Task: estimate the DFT-PBEsol result for Cs2NiO2 in I4/mmm.
Answer: cell parameter a 4.353 Å, unit-cell parameter c 13.39 Å, theoretical density 4.665 g/cm³ and mean nearest-neighbour (NN) spacing 2.219 Å
When it is measured, a = 4.407, c = 13.561 Å (298 K, powder X-ray diffraction).

Task: estimate the PBE+D3(BJ) result for MgZn3S3Se in R3m (+1.5% uniaxial strain along [1-100], other dimensions held).
Answer: reciprocal of the direction-averaged inverse hole effective mass 0.394 mₑ

Q: What does PET-OMat-S (machine-learned potential) give for ordered In0.5Ga0.25Al0.25Sb0.25As0.75 in Cm (-3% uniaxial strain along [100])?
A: The cell volume per atom is 27.8 A^3/atom.

Q: What does DFT-PBE give for TiSiC2 in P-4m2?
A: The θ_D from the mean sound velocity is 616.8 K.

Task: estimate the PET-OMAD-S (machine-learned potential) result for In2B2PSbAs2 in C2.
Answer: formation enthalpy 0.06 eV/atom

Q: What does DFT-PBEsol give for La2O2Se in P-3m1?
A: The reciprocal of the direction-averaged inverse hole effective mass is 0.953 mₑ.

Task: estimate the DFT-PBEsol result for zinc-blende Si0.5Ge0.5 (+0.75% biaxial strain in the (001) plane).
Answer: E(ε) − E(0) 1.050 meV atom⁻¹ and average in-plane stress (tensile positive) 1.108 GPa

Q: What does DFT (LDA) give for ordered Sn0.5Ge0.1Si0.4 in Imm2?
A: The wavenumber of the lowest-lying optical phonon at the Brillouin zone centre (negative if imaginary) is 53.24 1/cm.

Q: What does DFT (LDA) give for PdPtFeCr in Pmm2 (+3.38% shear strain between [001] and [010]) (remark: doubtful: differences from other cells or methods may come from unequal k-meshes, smearings or other settings)?
A: The largest single-site spin moment (m_max) is 2.736 μB.

Task: estimate the PET-OMAD-S+D3(BJ) (machine-learned potential) result for NaAsSSe in R3m.
Answer: wavenumber of the lowest-lying optical phonon at the Brillouin zone centre (negative if imaginary) 78.22 1/cm

Q: What does DFT-PBEsol give for ordered In0.5Al0.5P0.75As0.25 in Pmm2 (on the lattice of In2Ga2P3As)?
A: The mean nearest-neighbour (NN) spacing is 2.428 Å and the mean bond length between the Al site and its 4 nearest neighbours is 2.404 Å.

Task: estimate the rVV10 result for Sc2PbTe4 in R-3m (remark: without LO-TO splitting).
Answer: highest phonon wavenumber at q = 0 (without LO–TO splitting) 223 1/cm

Task: estimate the PET-OMAD-S (machine-learned potential) result for GaCuBTe4 in I-4 (-1% uniaxial strain along [001]).
Answer: cell volume per atom 25.0 A^3/atom

Q: What does DFT-PBE give for ordered Ge0.75Si0.25O2 in C2 (+1% uniaxial strain along [100])?
A: The cell parameter a is 7.276 Å, the length of lattice vector b is 7.179 Å, the unit-cell parameter c is 7.192 Å, the theoretical density is 3.306 g/cm³, the mean nearest-neighbour (NN) spacing is 1.709 Å and the minimum first-shell distance around O is 1.635 Å.

Q: What does HSE06@PBE give for YNbO4 in P21/c?
A: The calculated lowest direct bandgap is 4.087 eV.
Measurements on YNbO4 (monoclinic fergusonite, C2/c) find a band gap of 4.55 eV (powder, UV-vis diffuse reflectance).

Task: estimate the DFT-PBE result for ScGe2InTe5 in P3m1 (at 2 GPa).
Answer: electronic density of states near the Fermi level (within about 0.2 eV) 0.417 states/eV per atom

Task: estimate the DFT-PBEsol result for NiTiSi4 in R-3m.
Answer: cell parameter a 3.642 Å, unit-cell parameter c 22.63 Å, theoretical density 4.194 g/cm³, mean nearest-neighbour (NN) spacing 2.352 Å, minimum first-shell distance around Ti 2.577 Å and maximum distance from Ti to its first-shell neighbors 2.737 Å

Q: What does DFT-r2SCAN give for ordered Ta0.375Nb0.625P in P3m1?
A: The theoretical density is 8.181 g/cm³, the mean nearest-neighbour (NN) spacing is 2.538 Å, the cell parameter a is 3.329 Å, the unit-cell parameter c is 26.54 Å and the mean bond length between the P site and its 6 nearest neighbours is 2.539 Å.

Q: What does RPBE+D3 give for PbSiCl6 in C2 (-1.2% uniaxial strain along [100])?
A: The reciprocal of the direction-averaged inverse hole effective mass is 2.506 mₑ.

Task: estimate the DFT-PBEsol result for NaMnO2 in P2/c (-2.4% biaxial strain in the (010) plane).
Answer: net spin moment 0.00 Bohr magnetons per atom

Q: What does HSE06@PBE give for ferroelectric NbLiO3 in R3c?
A: The calculated band-gap energy is 5.45 eV.
Experiment gives it an optical gap of 3.85 eV (optical absorption).

Task: estimate the DFT-PBEsol result for HfSiO4 in F-43m (remark: doubtful).
Answer: reciprocal of the direction-averaged inverse hole effective mass 1.929 mₑ

Task: estimate the PBE0@PBE result for K2Ca2Cl5Br in Cmmm.
Answer: calculated lowest direct bandgap 6.505 eV

Task: estimate the DFT (LDA) result for CuTiSb in P63/mmc.
Answer: electronic density of states near the Fermi level (within about 0.2 eV) 1.200 states/eV per atom